First-principles data

[r2SCAN] Sn₃Pd in Cmce, under biaxial strain of +1% in the (001) plane: lattice constant a = 17.50 Å, lattice constant b = 6.574 Å, lattice constant c = 6.486 Å, density = 8.235 g/cm³, mean distance to the nearest neighbour = 2.817 Å, shortest distance from Pd to its first shell of neighbours = 2.804 Å; vs observed: Sn3Pd (Cmce): a = 17.2, b = 6.47, c = 6.5 Å (diffraction, on the paper's own axes)
[r2SCAN] AlGaAu₂Y in P4/nmm, under biaxial strain of -0.8% in the (001) plane: lattice constant a = 4.244 Å, lattice constant c = 10.75 Å, density = 9.938 g/cm³, mean distance to the nearest neighbour = 2.661 Å, shortest distance from Y to its first shell of neighbours = 3.216 Å, longest distance from Y to its first shell of neighbours = 3.464 Å
[r2SCAN] UNaO₄ in R3̄m, under biaxial strain of +3.6% in the (0001) plane: lattice constant a = 4.122 Å, lattice constant c = 16.87 Å, density = 6.522 g/cm³, mean distance to the nearest neighbour = 2.140 Å, shortest distance from O to its first shell of neighbours = 1.834 Å, longest distance from O to its first shell of neighbours = 2.387 Å; vs observed: unstrained UNaO4 (R-3m): a = 3.954, c = 17.66 Å (diffraction)
[r2SCAN] ordered HgS₀.₂Se₀.₂Te₀.₆ in R3m, under biaxial strain of +1.6% in the (0001) plane: lattice constant a = 4.584 Å, lattice constant c = 54.49 Å, density = 7.518 g/cm³, mean distance to the nearest neighbour = 2.728 Å, shortest distance from Te to its first shell of neighbours = 2.823 Å, longest distance from Te to its first shell of neighbours = 2.846 Å
[PBEsol] Co2Pt2Ni3Al7 in P4/mmm: lattice constant a = 2.851 Å, lattice constant c = 21.22 Å, density = 8.403 g/cm³, mean distance to the nearest neighbour = 2.493 Å, shortest distance from Co to its first shell of neighbours = 2.452 Å, longest distance from Co to its first shell of neighbours = 2.474 Å
[r²SCAN+D3(BJ)] C₁₈H₁₈Cl₂N₂O₂ in P1̄, under biaxial strain of -1% in the (010) plane: lattice constant a = 4.159 Å, lattice constant b = 8.794 Å, lattice constant c = 11.72 Å, density = 1.509 g/cm³, mean distance to the nearest neighbour = 1.138 Å, shortest distance from Cl to its first shell of neighbours = 1.743 Å; vs observed: C18H18Cl2N2O2 (P-1): a = 4.488, b = 8.785, c = 11.987 Å (295 K, on the paper's own axes)
[r2SCAN] PdNi4 in C2/m: lattice constant a = 8.375 Å, lattice constant b = 2.576 Å, lattice constant c = 6.203 Å, density = 9.811 g/cm³, mean distance to the nearest neighbour = 2.453 Å, β of the conventional cell = 120.3 °
[r2SCAN] BaZnCd6 in P4/mmm, +2% biaxial strain in the (110) plane: lattice constant a = 4.695 Å, lattice constant c = 9.467 Å, density = 6.986 g/cm³, mean distance to the nearest neighbour = 2.922 Å, shortest distance from Zn to its first shell of neighbours = 2.797 Å, longest distance from Zn to its first shell of neighbours = 2.797 Å
[r2SCAN] Mn₃NbTi₂ in P4/mmm, ε_[001] = -0.75%, uniaxial: lattice constant a = 3.004 Å, lattice constant c = 8.895 Å, density = 7.313 g/cm³, mean distance to the nearest neighbour = 2.585 Å, shortest distance from Nb to its first shell of neighbours = 2.598 Å, longest distance from Nb to its first shell of neighbours = 2.598 Å
[PBEsol] Hg2PbBi5 in Cm: lattice constant a = 9.710 Å, lattice constant b = 8.878 Å, lattice constant c = 6.906 Å, density = 11.77 g/cm³, mean distance to the nearest neighbour = 3.117 Å, β of the conventional cell = 128.4 °
[r2SCAN] CoRhSr₂Si₂ in P4̄m2, under biaxial strain of +3.6% in the (001) plane: lattice constant a = 4.128 Å, lattice constant c = 8.685 Å, density = 4.412 g/cm³, mean distance to the nearest neighbour = 2.661 Å, shortest distance from Sr to its first shell of neighbours = 3.266 Å, longest distance from Sr to its first shell of neighbours = 3.325 Å
[r2SCAN] TaSiGe in P3112: lattice constant a = 4.875 Å, lattice constant c = 6.649 Å, density = 10.26 g/cm³, mean distance to the nearest neighbour = 2.612 Å, shortest distance from Ge to its first shell of neighbours = 2.600 Å, longest distance from Ge to its first shell of neighbours = 2.878 Å
[r2SCAN] ordered ScSb₀.₅As₀.₂₅P₀.₂₅ in P3̄m1: lattice constant a = 3.959 Å, lattice constant c = 13.27 Å, density = 4.879 g/cm³, mean distance to the nearest neighbour = 2.774 Å
[r2SCAN] SnTi₈ in I4/mmm: lattice constant a = 8.952 Å, lattice constant c = 3.977 Å, density = 5.228 g/cm³, mean distance to the nearest neighbour = 2.850 Å
[HSE06] ScBiS3 in R3c, +2% biaxial strain in the (0001) plane: lattice constant a = 6.964 Å, lattice constant c = 17.50 Å, density = 4.746 g/cm³, mean distance to the nearest neighbour = 2.607 Å, shortest distance from Bi to its first shell of neighbours = 2.718 Å, longest distance from Bi to its first shell of neighbours = 2.949 Å
[r2SCAN] ordered Si₂.₅Sn₁.₅C in Cm, ε_[010] = +1%, uniaxial: lattice constant a = 13.69 Å, lattice constant b = 3.345 Å, lattice constant c = 10.00 Å, density = 4.588 g/cm³, mean distance to the nearest neighbour = 2.148 Å